Computed values

Task: estimate the EAM (force field) result for L12 Ag3Au.
Answer: arithmetic mean of the Voigt and Reuss shear moduli 34.33 GPa, Young's modulus E in the Hill approximation 93.52 GPa and ΔH_mix from the Fm-3m end members Au and Ag 10.36 meV atom⁻¹

Q: What does SCC-DFTB (tight binding) give for Ag (silver) (R-3m)?
A: The average volume per atom is 19.3 Å³ per atom.
In the lab, Ag (Fm-3m) shows a volume of 17.06 Å³/atom (diffraction).